Computed values

Q: What does MACE-MPA-0 (machine-learned potential) give for 4H-Ge (P6<sub>3</sub>/mmc, No. 194)?
A: The volume is 23 Å³ per atom.
Measurements on Ge (Fd-3m) find a volume of 22.64 Å³/atom (298 K, diffraction).